[DFT (PBEsol)] WMoGe₂Si₂ (Cm), +1.2% (010) biaxial strain: calculated band gap = 0.00 eV
[PBE+D3(BJ)] GaAl5P3Sb3 (Cm), +2% uniaxial strain along [010], other dimensions held: calculated band gap = 0.00 eV
[DFT (PBE)] Ga₃PAs₂ (P3m1), +2.25% shear deformation between [0001] and [11̄00]: calculated band gap = 0.49 eV
[r2SCAN+rVV10] V₂MnSi (Fm3̄m) (remark: doubtful): calculated band gap = 0.00 eV
[PBE0] Hf3SSe5 (P3m1), at 2 GPa: calculated band gap = 1.38 eV
[DFT (LDA)] PbGe₃Se₄ (Pm): calculated band gap = 0.59 eV
[hybrid DFT (HSE06)] WSTe, 2D slab: calculated band gap = 1.86 eV
[HSE06@PBE] Na2BaMgP2O8 (P-3m1): calculated band gap = 6.87 eV
[DFT (LDA)] NiO (R3̄m), +1.5% strain applied along the [112̄0] axis: calculated band gap = 0.43 eV [expt.: unstrained NiO (R-3m): band gap = 4.0 eV (powder, O K-edge x-ray emission and absorption)]
[DFT (PBE)] Pt₄SiGe₃ (Pm), -1.2% (001) biaxial strain: calculated band gap = 0.00 eV
[optB86b-vdW] Sc2Nb2AuAg (P1), Cm order: calculated band gap = 0.00 eV
[DFT (PBEsol)] AlB2N3 (Cmc21): calculated band gap = 4.02 eV